Computed values

crystal	symmetry	case	functional	remark	calculated smallest direct gap [eV]	expt.
Hf4Se3S5	#8	-	BLYP	-	0.733	-
LiCaAlF6	P312	(11-20) surface, 5.0 Å film	PBE0@PBE	-	9.129	bulk LiCaAlF6 (P-31c): optical gap = 11.07 eV (VUV absorption edge at 112 nm)
rutile SnO2(100) surface	-	film 4.8 angstroms in thickness	HSE06@PBE	-	3.356	bulk SnO2 (tetragonal, P42/mnm): band gap = 3.6 eV
Sb2SSeTe	#160	isolated sheet, 2-layer	HSE03	-	0.900	-
Sb2OTe2	#12	isolated sheet, 2-layer	HSEsol	-	0.800	-
Ga2Al3P2As3	#8	-	HSE06@PBE	-	2.541	-
Ge2Si3	C2/m	-	HSE06@PBE	-	1.401	-
BiSbSe2Te	#160	isolated sheet, 1 ML	PBEsol+D3	-	1.202	bulk BiSbSe2Te (tetradymite solid solution, R-3m): band gap = 0.3 eV (77 K, scanning tunneling spectroscopy)
chalcopyrite CuInS2	I-42d	-	r2SCAN	-	0.227	band gap = 1.5 eV (tetragonal, direct)
Sb2Te3	#166	isolated sheet, 1 ML	LDA	-	0.923	-
InGaSSe	#160	-	HSE03	-	1.131	-
InGa2SbAs2(11-20) surface	#156	film 8.6 angstroms in thickness	PBE	-	0.837	-
In3GaSe3S	#8	isolated sheet, 1 ML	HSEsol	-	2.590	-
indium aluminum gallium nitride In3Al2GaN6	#8	(010) facet, film 10.0 angstroms in thickness	r2SCAN	-	1.199	-
In2AlSb2As	P3m1	(11-20) surface, 6.6 Å film	r2SCAN+rVV10	-	0.663	-
magnesium cadmium zinc oxide Mg2CdZnO4	#156	(11-20) facet, film 5.0 angstroms in thickness	PBEsol	-	1.838	-
WMoS3Se	#8	isolated sheet, 1 ML	PBE+D3(BJ)	-	1.769	-
In2NAs(11-20) surface	#156	film 5.8 angstroms in thickness	revPBE	-	0.682	-
AlBN2(11-20) surface	#156	film 7.1 angstroms in thickness	HSE06	-	3.578	-
Sn2SSe(100) surface	#31	film 8.2 angstroms in thickness	HSE06	-	1.545	-
indium sulfide InS	#194	isolated sheet, 3-layer	PBE+D3(BJ)	-	1.243	bulk InS (orthorhombic, Pnnm): smallest direct gap = 2.58 eV (single crystal, 10 K, optical absorption)
yttrium scandium aluminum nitride Y2Sc3AlN6	#12	-	LDA	doubtful: the gap is so narrow that the bands may be crossed or inverted	0.983	-
Pb2P2S7(001) surface	#5	film 21.8 angstroms in thickness	PBEsol	-	2.033	-
lithium niobium oxide LiNbO3	#15	(001) facet, film 19.6 angstroms in thickness	PBE0@PBE	-	5.186	bulk LiNbO3 (R3c): smallest direct gap = 4.12 eV (optical absorption)